DFT (r2SCAN) gives Mn2NiAuSb2 in I-42d a D_calc of 8.65 g/cm³, an energy above the convex hull of competing phases of 7 meV per atom, an energy of cohesion of 3.57 eV per atom and a N(E_F) of 0.19 per eV per atom.
DFT (r2SCAN) predicts that FeNaS2 in Pbca, orthorhombic has a D_calc of 2.66 g/cm³, an energy above the convex hull of competing phases of -4 meV per atom and an energy of cohesion of 3.82 eV per atom.
r2SCAN+rVV10 gives lutetium oxide fluoride in Pnma, orthorhombic a volume of 11.5 A^3/atom.
DD-r2SCANH predicts that Li5NCl2 in Immm, orthorhombic has a DD-r2SCANH minimum direct gap minus fundamental gap of 0.24 eV.
DFT-PBE predicts that Ag2KSbSe4 in I222, orthorhombic has a volume of 30.8 A^3/atom.
DFT (r2SCAN) gives Co4S5 in I-4, tetragonal a volume of 18.3 A^3/atom.
r2SCAN+rVV10 predicts that TaNi6Al in P63/mmc has a formation energy per atom of -0.36 eV per atom.
r2SCAN+rVV10 predicts that Ni11Ta3Se2 in I4/mmm, tetragonal has a volume of 13.3 A^3/atom.
DFT-PBE gives Sn4LiCs3 in Pmmn, orthorhombic a D_calc of 3.99 g/cm³ and an energy of cohesion of 2.39 eV per atom.
hybrid DFT (HSE06) gives SnRuW in F-43m, cubic a calculated smallest direct band-gap energy E_g,dir of 1.13 eV.
DFT (r2SCAN) predicts that Fe2Na3S4 in C2/c, monoclinic has a volume of 20.6 A^3/atom. Experiment gives Fe2Na3S4 (Pnma) a volume of 21.00 Å³/atom (diffraction).
DFT-PBE gives MnBa4O5 in Pmmn, orthorhombic a D_calc of 5.85 g/cm³, an energy above the convex hull of competing phases of 55 meV per atom, an energy of cohesion of 5.00 eV per atom and a N(E_F) of 0.05 per eV per atom.
hybrid DFT (HSE06) predicts that LaSiPS2 in Cc has a calculated band-gap energy of 2.49 eV.
DFT (r2SCAN) predicts that Fe4Li3P4 in P4mm, tetragonal has a magnetic moment per atom of 0.00 μB/atom.
hybrid DFT (HSE06) predicts that magnesium telluride in P6_3/mmc, hexagonal has a formation energy per atom of -0.99 eV per atom. Measurements on MgTe (wurtzite, P63mc) find a formation enthalpy of -209.3 kJ/mol (298 K).
DFT-PBE gives Nb2Os5SnB2 in P4/mbm a bulk elastic modulus of 284 GPa.
r2SCAN+rVV10 predicts that LiInSi2Se6 in I-42d has a magnetic moment per atom of 0.00 μB/atom.
r2SCAN+rVV10 gives orthorhombic caesium lead chloride in Pnma, orthorhombic a bulk elastic modulus of 24 GPa. In the lab, it shows a bulk modulus of 19 GPa (orthorhombic perovskite, 300 K, high-pressure synchrotron powder XRD).
hybrid DFT (HSE06) predicts that SrCa2Br6 in P321 has a calculated band-gap energy of 5.76 eV.
r2SCAN0 gives CaCO3 in C2 a formation energy per atom of -2.46 eV per atom. As measured, CaCO3 (limestone (calcite), R-3c) has a formation enthalpy of -1206.9 kJ/mol, or -2.5017 eV/atom (298.15 K).
DFT (r2SCAN) predicts that BaB2O4 in P212121 has a volume of 13.7 A^3/atom. Experimentally, BaB2O4 (R3c) has a volume of 13.70 Å³/atom (153 K, diffraction).
r2SCAN+U gives WCoCuTlO6 in P1, triclinic a volume of 13.9 A^3/atom.
r2SCAN+U+rVV10 predicts that Ba2MnH6P4O16 in P2_1/c, monoclinic has a D_calc of 3.68 g/cm³ and an energy above the convex hull of competing phases of -8 meV per atom.
DD-r2SCANH predicts that nitrate of soda in P-1, triclinic has a calculated band-gap energy of 8.91 eV.
r2SCAN+U gives Pb2Mn2O5 in Pnma a formation energy per atom of -1.66 eV per atom.
hybrid DFT (HSE06) gives lead zinc tungstate in Cm, monoclinic a calculated band-gap energy of 3.39 eV.
r2SCAN+U gives CoTlF4 in P4/mbm, tetragonal a magnetic moment per atom of 0.00 μB/atom.
DFT (r2SCAN) gives CdCuPt2 in P4/mmm, tetragonal a D_calc of 15.38 g/cm³, an energy above the convex hull of competing phases of 40 meV per atom, an energy of cohesion of 4.34 eV per atom and a N(E_F) of 0.35 per eV per atom.
r2SCAN+rVV10 predicts that KZnSb in P63/mmc has a volume of 30.4 A^3/atom. When KZnSb (P63/mmc) is measured, the volume is 31.24 Å³/atom (diffraction).
r2SCAN+rVV10 gives CaEuSi2P4 in I-4 a shear modulus G of 20 GPa and a Young's modulus E of 53 GPa.
HSEsol gives RhNaK2Cl6 in P-3m1, trigonal a formation energy per atom of -1.62 eV per atom.
r2SCAN+U predicts that TaFeCa2O6 in P2_1/m, monoclinic has a formation energy per atom of -3.00 eV per atom.